{"compound": "tetragonal SmBi2O4Cl", "space_group": "P4/mmm, tetragonal", "measured": "volume 16.90 Å³/atom (diffraction)", "method": "r²SCAN", "atomic volume [Å^3/atom]": 17.2}
{"compound": "NbGe2", "space_group": "P6222", "system": "(11-21) surface", "method": "r²SCAN", "remark": "on (11−21), next to Nb", "energy barrier for NH3 dissociation from the molecularly adsorbed state (r²SCAN) [eV]": 1.35, "kinetic barrier to dissociative adsorption of NH3 gas with the r2SCAN meta-GGA [eV]": 0.02, "r2SCAN transition-state energy for NH3 dissociation [eV]": 0.016}
{"compound": "ZnGaPS", "space_group": "P3m1", "method": "HSE06", "computed bandgap [eV]": 2.09}
{"compound": "triclinic Hg7Cd8TaSe8S8", "space_group": "P1, triclinic", "method": "r²SCAN+rVV10", "compression modulus [GPa]": 56}
{"compound": "orthorhombic Ca3Ir", "space_group": "Pnma, orthorhombic", "system": "(010)-oriented surface", "method": "RPBE", "DFT-RPBE OH adsorption energy [eV]": -1.97, "DFT-RPBE OOH adsorption energy [eV]": 1.90, "E_ads(OH) − E_ads(OOH) (RPBE) [eV]": -3.874}
{"compound": "hexagonal IrB3", "space_group": "P63/mmc, hexagonal", "system": "(10-11)-oriented surface", "method": "r²SCAN", "surface formation energy [J m-2]": 1.88}
{"compound": "rhombohedral Ti6VO12", "space_group": "R-3, rhombohedral", "method": "r²SCAN", "maximum on-site magnetic moment [μB]": 1.70, "magnetization [T]": 0.31, "Fermi-level spin polarization magnitude [%]": 100, "magnetic energy difference ΔE = E_other − E_FM (lowest-energy other order) [meV per magnetic atom]": 69}
{"compound": "Hg3SeS2", "space_group": "C2", "system": "(101) surface", "method": "r²SCAN", "surface formation energy [J m-2]": 0.22}
{"compound": "tetragonal Ag2BeSiTe4", "space_group": "I-42m, tetragonal", "method": "HSE06+D3", "net spin moment [Bohr magnetons per atom]": 0.00}
{"compound": "Pd13Al2", "space_group": "C2/m", "system": "(100) surface", "method": "r²SCAN", "electron work function [eV]": 4.86}
{"compound": "hexagonal Ca2PtO4", "space_group": "P-62m, hexagonal", "method": "HSE06", "net spin moment [Bohr magnetons per atom]": 0.00}
{"compound": "tetragonal Li2ZnSnS4", "space_group": "I-42m, tetragonal", "system": "(103)-oriented surface", "method": "r²SCAN+rVV10", "surface formation energy [J m-2]": 0.76}
{"compound": "Magnéli phase trivanadium pentoxide", "space_group": "P2/c, monoclinic", "method": "r²SCAN+U+rVV10", "net spin moment [Bohr magnetons per atom]": 0.62}
{"compound": "InNb3O9", "space_group": "P21", "method": "r²SCAN+rVV10", "net spin moment [Bohr magnetons per atom]": 0.00}
{"compound": "monoclinic Pr2C2I", "space_group": "C2/c, monoclinic", "method": "HSE06", "remark": "4f levels left out", "computed bandgap [eV]": 0.00}
{"compound": "monoclinic AgZnInTe3", "space_group": "Cm, monoclinic", "method": "HSEsol", "net spin moment [Bohr magnetons per atom]": 0.00}
{"compound": "MgHgZn2S4", "space_group": "I-42m", "method": "r²SCAN", "computed smallest valence-to-conduction band separation at the same k-point [eV]": 2.06}
{"compound": "tetragonal NaNd5Se8", "space_group": "I-4, tetragonal", "system": "(112)-oriented surface", "method": "r²SCAN+rVV10", "surface formation energy [J m-2]": 0.81}
{"compound": "CdZn4Se5", "space_group": "I-4m2", "method": "r²SCAN", "net spin moment [Bohr magnetons per atom]": 0.00}
{"compound": "Dy3Al5O12", "space_group": "Ia-3d", "method": "HSEsol", "atomic volume [Å^3/atom]": 10.6}
{"compound": "monoclinic Gd3Bi2O8", "space_group": "Cm, monoclinic", "method": "HSE06", "computed bandgap [eV]": 0.69}
{"compound": "La6WO12", "space_group": "R-3", "method": "DD-r²SCANH with spin-orbit coupling", "DD-r2SCANH minimum direct gap minus fundamental gap [eV]": 0.03}
{"compound": "triclinic IrSi29N40", "space_group": "P1, triclinic", "method": "r²SCAN", "formation energy from the elements [eV atom⁻¹]": -1.17}
{"compound": "orthorhombic vanadium monoxide", "space_group": "Pmmn, orthorhombic", "system": "(010)-oriented surface, on: cation, u: V 0", "method": "r²SCAN+U with 0 eV on V", "H adsorption energy at a metal or metalloid cation site [eV]": -0.06, "ΔE_ads(OH) at a metal/metalloid cation site [eV]": -1.28, "ΔE_ads(H) − ΔE_ads(OH) at a metal or metalloid site [eV]": 1.22}